Calculated properties

We ran AM05 on B20 MnSi (P213, No. 198) and found that its spin magnetic moment of Mn is 0.85 μB. Measurements on MnSi (P213) find an ordered moment of 0.4 μB (cubic B20, for Mn, 0 K).

When Ca2AlNbO6 (P21/c) is calculated with r2SCAN+D4, the lattice parameter along the a axis is 5.348 Å, the lattice parameter b is 5.414 Å, the lattice parameter c is 9.277 Å and the crystallographic angle β is 125.08 °. Experiment gives it a = 5.378, b = 5.415 Å (X-ray powder diffraction, on the paper's own axes).

We ran vdW-DF3-opt2 on ScCl3 (R-3) and found that its lattice parameter along the a axis is 6.323 Å and its lattice parameter c is 17.444 Å. Experimentally, it has a = 6.39, c = 17.82 Å (DO5).

We ran optB88-vdW on monoclinic KCu3S2 (C2/m, No. 12) and found that its calculated band gap is 0.46 eV. When it is measured, the band gap is 1.46 eV (powder, UV-vis absorption).

We ran PBE+D3 on Na3Li(SO4)2·6H2O (R3c) and found that its elastic stiffness constant C33 is 57.9 GPa, its elastic stiffness constant C44 is 14.8 GPa and its elastic stiffness constant C66 is 17.0 GPa.

When Tl4Ta2S11 (P-1) is calculated with optB86b-vdW, the calculated direct band gap is 1.42 eV.

We ran G0W0 and the Wannier-Mott model, for the lowest exciton, which may be dark or indirect on Tl2SnS3 (C2/m) (on the r2SCAN+rVV10 structure) (remark: with the binding by the Wannier–Mott model) and found that its calculated optical band gap is 1.82 eV. As measured, it has a band gap of 1.44 eV (indirect).

When hexagonal LuCo3B2 (P6/mmm, No. 191) is calculated with rVV10, the formation energy per atom is -0.48 eV per atom.

We ran rVV10 on Pb (Fm-3m) and found that its P-wave velocity is 2.30 km s⁻¹, its vT is 1.03 km s⁻¹ and its θD is 107 K. Experimentally, it has a longitudinal speed of sound of 2160 m/s (rolled), a transverse speed of sound of 710 m/s (fcc, 293 K) and a Debye temperature of 86 K (fcc).

We ran vdW-DF3-opt2 on skutterudite PrRu4P12 (remark: 4f moments left out) and found that its net spin moment is 0.00 μB/atom.

We ran revTPSS on orthorhombic Mg10Si3O14(OH)4 (Pnn2, No. 34) and found that its V/N is 9.0 Å³ per atom. As measured, it has a volume of 8.94 Å³/atom (diffraction).

When monoclinic Sm2O3 (C2/m, No. 12) is calculated with HSE06+D3, the V/N is 14.5 Å³ per atom. In experiments on Sm2O3 (C2/m), the volume is 14.97 Å³/atom (diffraction).

We ran optB88-vdW on A15 Cr3Ga (Pm-3n, No. 223) and found that its net spin moment is 0.00 μB/atom.

When rhombohedral BiSbTeSe2 (R3m, No. 160) is calculated with GGA-PBEsol, the εs is 79.4. Experimentally, BiSbTeSe2 (alloy, R-3m) has a static permittivity of 200 (in the basal plane, Drude-Lorentz fit of far-infrared reflectivity).

We ran revPBE+D3 on orthorhombic Bi2ZnB2O7 (Pba2, No. 32) and found that its lattice parameter along the a axis is 10.870 Å, its lattice parameter b is 10.991 Å and its lattice parameter c is 4.924 Å. In the lab, it shows a = 10.823, b = 11.016, c = 4.884 Å (293 K, diffraction, on the paper's own axes).

When δ-NaAsSe2 is calculated with PBE0, the formation energy per atom is -0.61 eV per atom.

We ran BEEF-vdW on monoclinic Rb3Ta2AsS11 (Cc, No. 9) and found that its lattice parameter along the a axis is 14.869 Å, its lattice parameter b is 13.375 Å, its lattice parameter c is 9.916 Å and its crystallographic angle β is 98.05 °.

We ran vdW-DF3-opt2 on hexagonal InGaO3 and found that its lattice parameter along the a axis is 3.342 Å and its lattice parameter c is 12.128 Å. Experimentally, it has a = 3.31, c = 12.039 Å (diffraction).

When Ba2ZnSi2O7 (C2/c) is calculated with PBE0 (remark: of the electrons alone, at long wavelengths), the optical index n is 1.69 and the double refraction is 0.0228.

When B1 RbBr is calculated with revPBE, the calculated band gap is 4.29 eV. Measurements on RbBr (Fm-3m) find a band gap of 7.2 eV (rock salt, mostly low-temperature values).

We ran PBE+D3 on eulytite (Bi4Si3O12) and found that its εs is 16.8. In experiments on it, the static permittivity is 13.7 (eulytite, single crystal, 298 K).

We ran rev-vdW-DF2 on cubic perovskite RbCoF3 and found that its formation energy per atom is -2.29 eV per atom.

When alpha-CaSiN2 (with r2SCAN cell and atomic positions) is calculated with B3LYP, the calculated band gap is 5.21 eV. Experimentally, it has an optical gap of 4.5 eV (at an unstated temperature, by diffuse reflectance).

We ran rev-vdW-DF2 on Heusler Co2FeGe and found that its V/N is 11.6 Å³ per atom.

When brucite (Mg(OH)2) is calculated with GGA-PBEsol (remark: the highest of several in any direction), the νLO(Γ) is 3701 1/cm.

When tetragonal RbPb2Br5 (I4/mcm, No. 140) (geometry from r2SCAN plus rVV10 nonlocal correlation) is calculated with QSGW with the vertex, the calculated band gap is 5.36 eV. When it is measured, the optical gap is 3.47 eV (polarized optical absorption edge).

We ran LC-ωPBE on wolframite-type NiWO4 (lattice parameters and atomic positions from r2SCAN+U) and found that its calculated band gap is 9.17 eV. As measured, it has an optical gap of 3.0 eV (from a Tauc plot that assumes an indirect gap, at room temperature, by optical absorption, on a platelet of compacted powder).

When Pd (Fm-3m) is calculated with PBE+D3, the P-wave velocity is 4.67 km s⁻¹, the vT is 2.06 km s⁻¹ and the θD is 279 K. In experiments on it, the longitudinal speed of sound is 4.68 km/s, the transverse speed of sound is 2.005 km/s (cubic, 0 K) and the Debye temperature is 274 K (compiled low-temperature limit).

When B1 NaCl is calculated with revTPSS, the formation energy per atom is -1.88 eV per atom. In the lab, it shows a formation enthalpy of -411.15 kJ/mol, or -2.1307 eV/atom (halite, 298 K).

We ran r2SCAN+rVV10 on orthorhombic Th2Se5 (Pbcn, No. 60) and found that its V/N is 24.4 Å³ per atom. Measurements on it find a volume of 24.07 Å³/atom (diffraction).

We ran revPBE on tetragonal Sr2ZnSn2OS6 (P-421m, No. 113) and found that its lattice parameter along the a axis is 9.884 Å and its lattice parameter c is 6.503 Å. As measured, it has a = 9.664, c = 6.33 Å (tetragonal).

When α-GeS is calculated with GGA-PBEsol, the electronic contribution to the dielectric constant is 16.4. Measurements on it find an electronic permittivity of 14.8 (along c).